First-principles data

## rhombohedral CaMg2Cu3As3 (space group R3m)
HSE results
ΔEf: -0.6 eV atom⁻¹

## orthorhombic Sc2Os5B4 (space group Pbam)
r²SCAN results
theoretical density: 13.90 g/cm3
decomposition energy ΔEd (compound minus competing phases): 11 meV per atom
cohesive energy of the solid: 7.20 eV atom⁻¹
electronic DOS g(EF): 0.15 per eV per atom

## CsLuBr4 (space group I41/a)
GGA-PBE results
ΔEf: -1.8 eV atom⁻¹

## trigonal IrS2 (space group P-3m1)
r²SCAN results
ΔEf: -0.4 eV atom⁻¹
measured: IrS2 (Pnma): formation enthalpy -138 kJ/mol

## orthorhombic CoF3 (space group Pbam)
r2SCAN+U results
net magnetization: 0.0 μB/atom

## monoclinic LiYb2Cl5 (space group C2/c)
r²SCAN results
theoretical density: 5.05 g/cm3
decomposition energy ΔEd (compound minus competing phases): 6 meV per atom
cohesive energy of the solid: 3.99 eV atom⁻¹

## cubic CsSnI3
r2SCAN+rVV10 results
volume per atom: 47 Å3/atom
measured: CsSnI3 (Pnma): volume 43.59 Å³/atom (300 K, diffraction)

## tetragonal Li2ZnGeO4 (space group I-42m), without spin polarization
r2SCAN+U results
ΔEf: -2.1 eV atom⁻¹

## ThSe2 (space group Pnma)
HSEsol results
calculated minimum direct band gap: 1.04 eV
theoretical density: 8.71 g/cm3
measured: density 8.5 g/cm³

## monoclinic Li2HgGeSe4 (space group Pc)
r²SCAN results
volume per atom: 25 Å3/atom

## monoclinic Li3TlO2 (space group C2/m)
r2SCANh results
volume per atom: 12 Å3/atom

## monoclinic FeCO3 (space group C2/c)
r2SCAN+U results
maximum altermagnetic splitting ΔE_max: 0.11 eV
average altermagnetic (AM) splitting of opposite-spin bands: 0.025 eV
energy of the lowest non-altermagnetic order relative to the lowest altermagnetic order: 2.8 meV per magnetic atom

## tetragonal La2CdO2Se2 (space group P4_2/nmc)
GGA-PBE results
net magnetization: 0.0 μB/atom

## monoclinic CuMn2Ge2O6(OH)4 (space group P2_1/c)
PBE0 results
net magnetization: 0.0 μB/atom

## monoclinic LiW2BO8 (space group P2_1)
r²SCAN results
volume per atom: 12 Å3/atom

## TaVO5 (space group Cmcm)
r²SCAN results
volume per atom: 17 Å3/atom
measured: TaVO5 (Pnma): volume 16.19 Å³/atom (diffraction)